We ran r2SCAN on F₆SnTi(0 1 0) (Cc, monoclinic) and found that its ionization energy is 8.46 eV. When AgB₂CuSe₄ (P222₁, orthorhombic) is calculated with r2SCAN, the bulk modulus is 88 GPa. When B₂CNi₂Sm(1 1 2) (I4/mmm, tetragonal) (non-spin-polarized) is calculated with r2SCAN, the surface energy is 1.59 J/m2. We ran r2SCAN on SrTa2Si4O14 (Cm) and found that its bulk modulus is 97 GPa. When silicon(IV) sulfide (P2₁/c, monoclinic) is calculated with HSE06, the calculated least direct gap is 4.29 eV. When La₄O₂₇Ti₂W₇ (P321, trigonal) is calculated with r2SCAN, the density is 7.49 g/cm³, the energy above competing phases is 42 meV/atom, the cohesive energy is 6.76 eV/atom and the states at Fermi level is 0.23 per eV per atom. We ran r2SCAN+D4 on rhombohedral bismuth iodide (R3̄, rhombohedral) and found that its volume is 44.2 Å³/atom. When it is measured, the volume is 42.23 Å³/atom (diffraction). When AsCs₃Te₃ (P2₁/c, monoclinic) is calculated with HSE06, the calculated least direct gap is 1.72 eV. When BiCuSeTe (R3m, rhombohedral) is calculated with PBEsol, the volume is 27.0 Å³/atom. When CuO₂Pd (Pmmm, orthorhombic) (temperature: 300) is calculated with r2SCAN+U (remark: without scattering by electrons or spins), the lattice thermal conductivity in its best direction at 300 K by the Boltzmann equation in r2SCAN+U is 70.79 W/(m K), the mean lattice thermal conductivity with one isotope of each element at 300 K by the Boltzmann equation in r2SCAN+U is 53.05 W/(m K), the lattice thermal conductivity along a at 300 K by the Boltzmann equation in r2SCAN+U is 42.20 W/(m K), the lattice thermal conductivity along b at 300 K by the Boltzmann equation in r2SCAN+U is 70.79 W/(m K) and the lattice thermal conductivity along c at 300 K by the Boltzmann equation in r2SCAN+U is 35.78 W/(m K). We ran r2SCAN on Co₄Ni₃Pt (P4/mmm, tetragonal) and found that its calculated band gap is 0.00 eV. We ran r2SCAN on Mg5In6 (C2/m) and found that its net moment is 0.00 μB/atom. When Na2PbNiO4 (I212121) is calculated with r2SCAN+U (remark: the magnetic order is undecided), the net moment is 0.15 μB/atom. We ran r2SCAN+rVV10 on AsOsSe (P2₁/c, monoclinic) and found that its shear modulus is 110 GPa and its Young's modulus is 270 GPa. When calcite-type titanium(III) borate is calculated with r2SCAN, the largest atomic moment is 0.74 μB, the magnetisation is 0.25 T and the lead of parallel spins over the best other order is 3 meV per magnetic atom. When Mg₄O₅V (R3̄m, rhombohedral) (temperature: 300) is calculated with Boltzmann equation in PET-OMat, on a structure that the potential relaxed and DFT didn't, the mean lattice thermal conductivity at 300 K by the Boltzmann equation in a learned potential is 19.68 W/(m K), the mean lattice thermal conductivity with one isotope of each element at 300 K by the Boltzmann equation in a learned potential is 21.08 W/(m K), the mean width of the phonons, as a share of their frequency, at 300 K by the Boltzmann equation in a learned potential is 0.89 %, the share of the heat-carrying phonons' scattering that is by four-phonon collisions at 300 K by the Boltzmann equation in a learned potential is 10.3 % and the free path beyond which half of the heat is carried at 300 K by the Boltzmann equation in a learned potential is 18.1 nm. When C₁₂Ta₅Ti₁₀ (P31m, trigonal) is calculated with HSE06, intrinsic part, bands filled at 300 K, the spin Hall conductivity in HSE06 is -543 ħ/e S/cm and the spin Hall conductivity in HSE06 with the spin along its own flow is 61 ħ/e S/cm. We ran r2SCAN on ScAl19N18 (P3m1) and found that its contrast of the reflectance between polarisations at 555 nm is 10 points. We ran PBEsol on Ta4C3SCl (R3m) and found that its volume is 13.7 Å³/atom. We ran r2SCAN on As₄Ga₆GeSe₄Te (P1, triclinic) and found that its density is 5.20 g/cm³, its energy above competing phases is 36 meV/atom and its cohesive energy is 3.26 eV/atom. When PbSb2O6-type strontium metaantimonate (P3̄1m, trigonal) is calculated with r2SCAN+rVV10, the density is 5.49 g/cm³ and the cohesive energy is 4.87 eV/atom. We ran PBEsol on OsPtSb₂Zr₂ (P4̄m2, tetragonal) and found that its bulk modulus is 157 GPa. When AlRhO3 (R-3) is calculated with r2SCAN, the calculated band gap is 1.86 eV. When BaSrMnUO6 (Pc) (temperature: 300) is calculated with Boltzmann equation in PET-OMat, on a structure that the potential relaxed and DFT didn't, the share of the lattice thermal conductivity that is tunnelling between modes at 300 K by the Boltzmann equation in a learned potential is 23.19 %, the share of the heat-carrying phonons' scattering that is by four-phonon collisions at 300 K by the Boltzmann equation in a learned potential is 9.5 %, the free path beyond which half of the heat is carried at 300 K by the Boltzmann equation in a learned potential is 15.7 nm, the lattice thermal conductivity along a at 300 K by the Boltzmann equation in a learned potential is 2.04 W/(m K), the lattice thermal conductivity along b at 300 K by the Boltzmann equation in a learned potential is 1.89 W/(m K) and the lattice thermal conductivity along c at 300 K by the Boltzmann equation in a learned potential is 1.83 W/(m K).